r2SCAN0 run on TbPO4 (space group I41/amd) finished: c33 = 400 GPa, c44 = 78.4 GPa, c66 = 16.5 GPa
HSE06+D3 run on post-perovskite CaPtO3 finished: c33 = 371 GPa, c44 = 79.3 GPa, c66 = 106 GPa
BLYP run on Zr3Al (space group Pm-3m) finished: c33 = 136 GPa, c44 = 61.7 GPa, c66 = 61.7 GPa
BEEF-vdW run on half-Heusler TiNiSn (space group F-43m) finished: c33 = 209 GPa, c44 = 63.2 GPa, c66 = 63.2 GPa
r2SCAN0 run on sellaite (MgF2) finished: c33 = 219 GPa, c44 = 59.6 GPa, c66 = 107 GPa [experiment: C33 = 205.3 GPa (298 K, ultrasonic pulse superposition), C44 = 55.2 GPa (single crystal, 298 K, ultrasonic pulse), C66 = 96 GPa (single crystal)]
r2SCAN+D4 run on barium magnesium fluoride (BaMgF4) (space group Cmc21) finished: c33 = 103 GPa, c44 = 25.3 GPa, c66 = 33.5 GPa
revPBE+D3 run on cubic Sc2O3 (space group Ia-3) finished: c33 = 268 GPa, c44 = 85.6 GPa, c66 = 85.6 GPa
AM05 run on L12 Ni3Si finished: c33 = 355 GPa, c44 = 154 GPa, c66 = 154 GPa
LAK run on Ca3Cr2Si3O12 (space group Ia-3d) finished: c33 = 314 GPa, c44 = 87.7 GPa, c66 = 87.7 GPa [experiment: C44 = 84 GPa (uvarovite, garnet, single crystal, 298 K)]
PBE+D3 run on zircon TbVO4 finished: c33 = 306 GPa, c44 = 45.0 GPa, c66 = 15.6 GPa [experiment: C66 = 13.1 GPa]
PBE0 run on gadolinium boride (GdB6) (space group Pm-3m) finished: c33 = 491 GPa, c44 = 54.8 GPa, c66 = 54.8 GPa [experiment: C44 = 42 GPa (single crystal, 200 K, ultrasonic)]
vdW-DF2 run on A15 V3Ge (space group Pm-3n) finished: c33 = 218 GPa, c44 = 32.6 GPa, c66 = 32.6 GPa [experiment: C44 = 69.8 GPa (at room temperature, by ultrasonic pulses, on a single crystal)]
revPBE+D3 run on wolframite-type MnWO4 (remark: D3 may have made this false) finished: c33 = 258 GPa, c44 = 64.9 GPa, c66 = 38.1 GPa
r2SCAN+D4 run on calcium iridium oxide (CaIrO3) (space group Cmcm) finished: c33 = 369 GPa, c44 = 70.1 GPa, c66 = 83.3 GPa
optB86b-vdW run on alunite (KAl3(SO4)2(OH)6) finished: c33 = 76.1 GPa, c44 = 47.8 GPa, c66 = 69.9 GPa
HSE06+D3 run on CoPt3 (space group Pm-3m) finished: c33 = 357 GPa, c44 = 141 GPa, c66 = 141 GPa [experiment: C44 = 102 GPa (L12 ordered (Cu3Au type), single crystal, 300 K, inelastic neutron scattering)]